| formula | symmetry | case | method | remark | mean atomic volume [A^3/atom] | measured |
|---|---|---|---|---|---|---|
| NiAs-type NbS | P63/mmc | - | GFN1-xTB (tight binding) | doubtful: it relaxed to a cell whose proportions differ from the given one's by over 8% | 16.4 | volume = 15.42 Å³/atom (diffraction) |
| PbCuPF | P4/mmm | - | DFT (r2SCAN) | - | 18.9 | - |
| Li3AlH6 | R-3 | +3% uniaxial strain along [0001] | DFT (PBEsol) | - | 8.7 | unstrained Li3AlH6 (R-3): volume = 8.94 Å³/atom (diffraction) |
| NaCl-type CsCl | - | at 2 GPa | PET-MAD-S 1.6+D3(BJ) (machine-learned potential) | - | 37.7 | CsCl (Fm-3m) at ambient pressure: volume = 43.24 Å³/atom (diffraction) |